First-principles data

We ran DFT-r2SCAN on Ag3Au2Sn [Fddd] and found that its volume is 18 Å³ per atom.
We ran DFT-r2SCAN on V72ZnGe23N24 [Fmm2] and found that its volume is 12 Å³ per atom.
When Cr2FeMg28CaO32 [Fmmm, No. 69] is calculated with DFT-HSE06, the volume is 10 Å³ per atom.
When TiNd3Sb5 [P63/mcm, No. 193] is calculated with DFT-r2SCAN, the volume is 27 Å³ per atom. When TiNd3Sb5 (P63/mcm) is measured, the volume is 26.08 Å³/atom (295 K, diffraction).
When Hf8Zn7AgF48 [P-1, No. 2] is calculated with PBE0, the volume is 16 Å³ per atom.
When Hf15SrSi16 [Cm, No. 8] is calculated with DFT-r2SCAN, the volume is 17 Å³ per atom.
We ran HSEsol on Ga8Mg15Ag8CaTe32 [I-4, No. 82] and found that its volume is 32 Å³ per atom.
We ran DFT-r2SCAN on RuTiAs [Ima2, No. 46] and found that its volume is 15 Å³ per atom.
We ran r2SCAN+rVV10 on Tm4Zr3O12 [P-1] and found that its volume is 13 Å³ per atom.
When Ba2CaWO6 [Fm-3m] is calculated with DFT-r2SCAN, the volume is 15 Å³ per atom. In the lab, Ba2CaWO6 (I4/m) shows a volume of 14.81 Å³/atom (diffraction).
We ran DFT-r2SCAN on ordered Mg0.8Hg0.2S [R3m, No. 160] and found that its volume is 23 Å³ per atom.
We ran HSE06+D3 on ZrSeS [P3m1, No. 156] and found that its volume is 23 Å³ per atom.
We ran DFT-r2SCAN on cubic perovskite TaSrO3 and found that its volume is 13 Å³ per atom.
We ran DFT-r2SCAN on Fe4Ir [I4/m] and found that its volume is 12 Å³ per atom.
When Bi3AsSe3 [R3m] is calculated with DFT-r2SCAN, the volume is 30 Å³ per atom.
When Sn2Ba3 [P4/mbm, No. 127] is calculated with r2SCAN+rVV10, the volume is 42 Å³ per atom.
When Sn2Ag6Ba [P4/mmm, No. 123] is calculated with r2SCAN+rVV10, the volume is 22 Å³ per atom.
When GaFeMgO4 [P4122, No. 91] is calculated with r2SCAN+U, the volume is 10 Å³ per atom.
We ran r2SCAN+rVV10 on Bi2Tl3K3 [Cmcm, No. 63] and found that its volume is 37 Å³ per atom.
When V2Mg2O7 [P-1, No. 2] is calculated with DFT-r2SCAN, the volume is 12 Å³ per atom. As measured, V2Mg2O7 (P-1) has a volume of 12.13 Å³/atom (diffraction).
We ran r2SCAN+rVV10 on BiTmTe3 [R3m, No. 160] and found that its volume is 34 Å³ per atom.
We ran HSEsol on Sn7MgTl8P8S32 [P1, No. 1] and found that its volume is 24 Å³ per atom.
We ran r2SCAN+rVV10 on In3MgLa2 [Fmmm, No. 69] and found that its volume is 28 Å³ per atom.
We ran PBE0 on double perovskite MoNiSr2O6 [I4/m, No. 87] and found that its volume is 12 Å³ per atom. As measured, it has a volume of 12.16 Å³/atom (diffraction).